Computed values

chromium monocarbide (space group Fm-3m, #225), under biaxial strain of +0.8% in the (110) plane; DFT-PBEsol; calculated band gap: 0.0 eV
NbCu2 (space group Immm, #71); SOGGA; volume: 13 Å³/atom
Y2HfAs3 (space group P-3m1, #164); r2SCAN+SOC; energy of formation: -1.6 eV/atom
Sc3Y2GaN6 (space group P-6m2, #187); PET-MAD-S 1.6+D3(BJ) (machine-learned potential); lowest optical phonon at the zone centre (negative if imaginary): 110.4 cm⁻¹
SrLaAg2Ga2 (space group P-3m1), -1.2% uniaxial strain along [11-20]; DFT-HSE06 (remark: doubtful: it relaxed to a cell whose proportions differ from the given one's by over 8%); volume: 25 Å³/atom
CaMgSe2 (space group Cmcm, #63); DFT-HSE06; calculated band gap: 3.1 eV
PbMnBr2I2 (space group C2/m, #12); HSE06+D3(BJ); bulk modulus: 20 GPa
LiGaSSe (space group I212121, #24); DFT-PBEsol; volume: 21 Å³/atom
LaZrNi2 (space group Amm2, #38); DFT-r2SCAN; density of states within about 0.2 eV of the Fermi level: 0.770 states/eV per atom; mean Fermi velocity: 3.495 10⁵ m/s; Drude plasma energy (mean over directions): 3.993 eV; resistivity times mean free path, ρλ (mean over directions): 12.43 10⁻¹⁶ Ω m²
chalcopyrite BeGeP2; DFT-r2SCAN (remark: without LO-TO splitting); top optical phonon: 601 cm-1
RbCO3 (space group R-3c, #167); DFT (LDA); bulk modulus: 17 GPa
CuAgSn (space group P4/nmm, #129), using the CuInSn cell parameters; DFT (LDA); density of states within about 0.2 eV of the Fermi level: 0.417 states/eV per atom
alpha-bismuth(III) telluride, P = 1.5 GPa; rVV10; volume: 35 Å³/atom; vs lab value: Bi2Te3 (R-3m) at ambient pressure: volume 33.95 Å³/atom (diffraction)
Zr2CoSi2 (space group C2/m, #12), -3% [100] uniaxial strain, lateral dimensions fixed; GAM; density of states within about 0.2 eV of the Fermi level: 0.636 states/eV per atom; energy relative to the unstrained cell: 16.74 meV/atom; uniaxial stress, positive in tension: -11.53 GPa
ZnIn2Cl4 (space group C2/m, #12); DD-RSH-CAM; calculated smallest direct gap: 3.633 eV
PNbO4 (space group Cmcm, #63); rev-vdW-DF2; calculated smallest direct gap: 2.200 eV
LaCuGe3 (space group I4mm, #107); DFT-HSE06; calculated band gap: 0.0 eV
TiTe (space group P-6m2); vdW-DF2; energy of formation: -0.4 eV/atom
LaPd2Al (space group P63/mmc); DFT-PBEsol; lowest optical phonon at the zone centre (negative if imaginary): 55.11 cm⁻¹; resistivity from phonons at 300 K (in the basal plane): 15.47 μΩ cm; resistivity from phonons at 300 K (along c): 33.39 μΩ cm; electron-phonon coupling constant λ: 0.351; electrons' mean free path at 300 K: 7.703 nm
CsAlSe2 (space group Ama2); HSE06+BSE; refractive index at 589 nm with excitons: 2.134
Al2Se2Te (space group I41md), at 2 GPa; DFT-r2SCAN; lowest optical phonon at the zone centre (negative if imaginary): 55.16 cm⁻¹; mean lattice thermal conductivity at 300 K: 3.856 W/(m K); lattice thermal conductivity across the c axis at 300 K: 3.797 W/(m K); lattice thermal conductivity along the c axis at 300 K: 3.973 W/(m K); mean lattice thermal conductivity at 300 K with a single isotope of each element: 3.948 W/(m K)
Ba2N2Cl (space group C2/c); PET-OMat-S (machine-learned potential); lowest optical phonon at the zone centre (negative if imaginary): 63.98 cm⁻¹
BaSrZn (space group F-43m, #216); rSCAN; density of states within about 0.2 eV of the Fermi level: 1.432 states/eV per atom; mean Fermi velocity: 2.888 10⁵ m/s
Bi4S4I3Cl (space group P3m1, #156); PET-OMat-S+D3(BJ) (machine-learned potential); elastic constant C44: 8.01 GPa; highest zone-centre vibration of the computed cell: 248.0 cm⁻¹; energy of mixing from BiSCl and BiSI in the P3m1 structure: 2.934 meV/atom; Poisson's ratio (Hill average): 0.272
MgCdHgZnSe4 (space group Pm); WC (remark: doubtful: it includes the strain energy of another functional's geometry); energy of formation: -0.7 eV/atom
Ti6PdSn (space group Pm-3, #200); DFT-PBEsol; volume: 16 Å³/atom
Ba3Zr2SnO9 (space group P-3m1); r2SCAN+D3(BJ)-ATM (remark: doubtful: it includes the strain energy of another functional's geometry); energy of formation: -3.3 eV/atom
SrMgCu2Ag2 (space group P-3m1); DFT-r2SCAN; density: 6.105 g/cm³; mean distance to the nearest neighbour: 2.762 Å; lattice constant a: 4.449 Å; lattice constant c: 7.215 Å; mean distance from the Ag site to its 7 nearest neighbours: 2.735 Å
Li2NaTaS4 (space group P-42m, #111), biaxially strained by +4.5% in the (001) plane, cell otherwise fixed; PBEsol0; calculated smallest direct gap: 5.061 eV
HfTi3Mo2Pt2 (space group I4mm, #107), under biaxial strain of +1.2% in the (110) plane; vdW-DF2; volume: 18 Å³/atom
PCl3 (space group P63); rVV10 (remark: doubtful); mean electron mass: 2.37 m_e
Ga3Al2N4As (space group Cm, #8); SevenNet-l3i5 (machine-learned potential); shear modulus (Hill average): 62.33 GPa; Young's modulus (Hill average): 160.4 GPa; Poisson's ratio (Hill average): 0.287; Vickers hardness (empirical estimate): 9.412 GPa; longitudinal speed of sound in a polycrystal: 6.437 km/s; transverse speed of sound in a polycrystal: 3.519 km/s